Computed values

2H-tin disulfide [P-3m1, No. 164] by PBE+D3 -> volume 23 Å³ per atom
Pb<sub>4</sub>Zn<sub>2</sub>SeTe<sub>5</sub> [Pm, No. 6], ε<sub>biax</sub> = -1.6% in the (010) plane by PET-MAD-S 1.6 (machine-learned potential) -> volume 33 Å³ per atom
CdHgSe<sub>2</sub> [P-4m2, No. 115], 2 GPa by r²SCAN+D3(BJ) -> volume 28 Å³ per atom
Tl<sub>3</sub>AsO<sub>3</sub> [R3m, No. 160] by GGA-PBEsol -> volume 20 Å³ per atom
pyrochlore lanthanum hafnate [Fd-3m, No. 227] by GGA-PBEsol -> volume 14 Å³ per atom
Pb<sub>3</sub>HgS<sub>4</sub> [R-3m, No. 166] by GGA-PBEsol -> volume 24 Å³ per atom
Fe<sub>9</sub>PtSn<sub>2</sub> [Cmmm, No. 65], ε_[100] = +1.2%, uniaxial by MACE-MPA-0 (machine-learned potential) -> volume 14 Å³ per atom
PdNiGeSi [Pm] by r²SCAN -> volume 14 Å³ per atom
Zr2MnNi3 [P63/mmc] by GGA-PBE -> volume 14 Å³ per atom
BaSrZrNbO<sub>6</sub> [P4mm, No. 99], ε<sub>biax</sub> = +1.2% in the (100) plane by PET-OMAD-S (machine-learned potential) -> volume 14 Å³ per atom
Hf<sub>3</sub>Zr<sub>2</sub>N<sub>5</sub> [R-3m, No. 166], ε<sub>biax</sub> = -1.5% in the (0001) plane by GGA-PBEsol -> volume 11 Å³ per atom
Ba<sub>3</sub>ZrTi<sub>2</sub>O<sub>9</sub> [P4/mmm, No. 123], ε<sub>biax</sub> = -1.2% in the (001) plane by rigid-ion Morse (force field) -> volume 13 Å³ per atom
YCl3 [R-3], at 1 GPa by PET-OMAD-S+D3(BJ) (machine-learned potential) -> volume 26 Å³ per atom [expt.: YCl3 (C2/m) at ambient pressure: volume 31.05 Å³/atom (diffraction)]
CoIr [P6<sub>3</sub>/mmc, No. 194] by GGA-PBE (remark: not the ground state) -> volume 13 Å³ per atom
SnSi<sub>2</sub>O<sub>6</sub> [C2, No. 5], ε<sub>biax</sub> = -1.5% in the (001) plane by CHGNet 0.3.0 (machine-learned potential) -> volume 15 Å³ per atom
Ti2AlC MAX phase [P63/mmc], at 12 GPa by GGA-PBE -> volume 13 Å³ per atom